Simulation summary

CaSrZr₂O₆ (P4/mmm) | MACE-MPA-0 (machine-learned potential) | volume: 14.6 Å³/atom
Ge₂SiC (P3m1), +1.5% biaxial strain in the (0001) plane | GFN1-xTB (tight binding) | volume: 18.6 Å³/atom
Al₂Ir (P4/mmm) | DFT-r2SCAN | volume: 16.9 Å³/atom
Pd₃NiGe₄ (Pm), at 10 GPa | DFT-PBE | volume: 15.0 Å³/atom
HfZr2N3 (Cm), +1.2% uniaxial strain along [001] | DFT-PBEsol | volume: 11.7 Å³/atom
TlBGaAl₂As₅ (R3m) | DFT-PBEsol | volume: 22.2 Å³/atom
KScO2 (R-3m), +1.5% uniaxial strain along [1-100] | PET-MAD-S 1.6 (machine-learned potential) | volume: 13.8 Å³/atom
rock salt VC (Fm3̄m) | DFT-PBE | volume: 9.1 Å³/atom [measured: volume 9.14 Å³/atom (diffraction)]
RuCoAl₂ (P4/mmm) | DFT (LDA) | volume: 12.0 Å³/atom
ordered Ge₁.₅Si₁.₅N₄ (Cc), +2% biaxial strain in the (100) plane | DFT-PBE | volume: 12.0 Å³/atom
Mo₁₂Pt₂AgAl (P2/m), -2% biaxial strain in the (010) plane | DFT-PBE | volume: 15.3 Å³/atom
Hf₂CrN₃ (P3̄m1) | DFT-PBE (remark: not the ground state) | volume: 10.7 Å³/atom
Mg2HgZnO4 (I4mm) | MACE-MPA-0 (machine-learned potential) | volume: 11.9 Å³/atom
ThCo₂ (P6/mmm) | rVV10 | volume: 18.3 Å³/atom
PbSnO2 (R3m) | DFT-r2SCAN | volume: 18.2 Å³/atom
WTi₃O₈ (Cm) | DFT-PBEsol | volume: 11.3 Å³/atom
Pt₅PdGe₂Si (Amm2), -1.5% uniaxial strain along [010] | DFT-r2SCAN | volume: 15.1 Å³/atom
Li₃Al₂Bi₂ (C2/m) | DFT-PBEsol | volume: 22.9 Å³/atom
Cs₂NaYCl₆ (Fm3̄m), at 0.5 GPa | DFT-r2SCAN | volume: 30.2 Å³/atom [measured: Cs2NaYCl6 (Fm-3m) at ambient pressure: volume 30.97 Å³/atom (diffraction)]
B₄NP₂As (Amm2) | AM05 | volume: 10.6 Å³/atom
Na₂CdSn (P6₃/mmc) | optB86b-vdW | volume: 27.1 Å³/atom [measured: volume 27.25 Å³/atom (diffraction)]
ScGaP₂ (R3̄m) | DFT-PBEsol | volume: 17.5 Å³/atom
In₅AlSb₆ (P3m1) | DFT-PBEsol | volume: 33.7 Å³/atom
B2 PtHf | DFT-PBE | volume: 18.4 Å³/atom [measured: volume 16.85 Å³/atom (diffraction)]
monoclinic AlNbO4 (C2/m), -1.5% biaxial strain in the (001) plane | r2SCAN+rVV10 | volume: 11.4 Å³/atom
tetragonal Be₁₂Ti, +1.5% biaxial strain in the (100) plane | DFT-PBE | volume: 8.8 Å³/atom
Y₉Sc₂InN₁₂ (C2/m), +2% uniaxial strain along [001] | DFT-PBE | volume: 14.2 Å³/atom
HfMo5N6 (P-31m) | DFT-PBE | volume: 10.4 Å³/atom
CdSnO3 (R32), +3% biaxial strain in the (11-20) plane | MACE-MPA-0+D3(BJ) (machine-learned potential) | volume: 13.5 Å³/atom
open-framework Si (Si24) | PET-OMat-S (machine-learned potential) | volume: 22.0 Å³/atom [measured: Si (Fd-3m): volume 20.02 Å³/atom (diffraction)]
Ni₃Ag₃Sn₂ (Pm), +1.2% biaxial strain in the (001) plane | DFT-PBE | volume: 16.5 Å³/atom
BiSb₃Se₃Te₃ (R3m), +1.6% uniaxial strain along [100] | PET-MAD-S 1.6+D3(BJ) (machine-learned potential) | volume: 30.5 Å³/atom